First-principles data

[r2SCAN+D3(BJ)] NaO (Immm), -2.4% biaxial strain in the (010) plane: V/N = 12.4 Å³ per atom; vs expt.: unstrained NaO (P-62m): volume = 12.48 Å³/atom (diffraction)
[PET-MAD-S 1.6 (machine-learned potential)] AlRbF4 (Pmmn): V/N = 13.6 Å³ per atom; vs expt.: volume = 13.51 Å³/atom (diffraction)
[PET-OMat-S (machine-learned potential)] MnAuCs2Cl6 (P-3m1), under 2 GPa pressure: V/N = 27.0 Å³ per atom
[SevenNet-0 (machine-learned potential)] Sn2CdMgBa4 (R-3m): V/N = 39.0 Å³ per atom
[MACE-MPA-0 (machine-learned potential)] hexagonal La2O2S: V/N = 19.9 Å³ per atom; vs expt.: volume = 19.70 Å³/atom (diffraction)
[GGA-PBEsol] NiPd2MoGe2 (P-4m2): V/N = 14.6 Å³ per atom
[r2SCAN meta-GGA] NbSiC2 (P-4m2): V/N = 12.4 Å³ per atom
[GGA-PBE] BiLiCe (F-43m): V/N = 26.6 Å³ per atom